Computed values

Q: What does r2SCAN give for chalcopyrite-type CuN₂P ((001) in-plane biaxial strain of -2.4%)?
A: The mean atomic volume is 9.3 Å³/atom.

Task: estimate the MS1 result for Hg₃Ir₄Si [I4/mmm].
Answer: mean atomic volume 15.8 Å³/atom

Q: What does r2SCAN give for FeNi4Cd3 [P4/mmm]?
A: The mean atomic volume is 14.0 Å³/atom.

Task: estimate the rev-vdW-DF2 result for Cl₅N₂P [P1].
Answer: mean atomic volume 26.1 Å³/atom

Q: What does r2SCAN give for AgC₂Cs [P4₂/mmc]?
A: The mean atomic volume is 30.3 Å³/atom.

Q: What does PBEsol give for Fe₅Ir₄ [I4/mmm] (remark: not the ground state)?
A: The mean atomic volume is 12.2 Å³/atom.

Q: What does HSE12s give for Fe₃MnNi₇Pt [Pmmm] (remark: doubtful: the cell isn't fully relaxed)?
A: The mean atomic volume is 13.2 Å³/atom.

Q: What does r2SCAN give for CdGeLi₂Se₃Te [Cm]?
A: The mean atomic volume is 26.0 Å³/atom.

Task: estimate the SCAN+rVV10 result for HSbTe₂ [C2/m].
Answer: mean atomic volume 28.4 Å³/atom

Q: What does r2SCAN give for Cs2PbF2Br4 [C2/m]?
A: The mean atomic volume is 34.3 Å³/atom.

When Ni2Ta (I4/mmm) is measured, the volume is 13.23 Å³/atom (diffraction).
Q: What does HSE06 give for Ni₂Ta [Fd3̄m]?
A: The mean atomic volume is 12.6 Å³/atom.

Task: estimate the PET-MAD-S 1.6 (machine-learned potential) result for AsGe₂La₄Ni₄P [Imm2] (uniaxial strain ε = +2.4% along [010]).
Answer: mean atomic volume 20.6 Å³/atom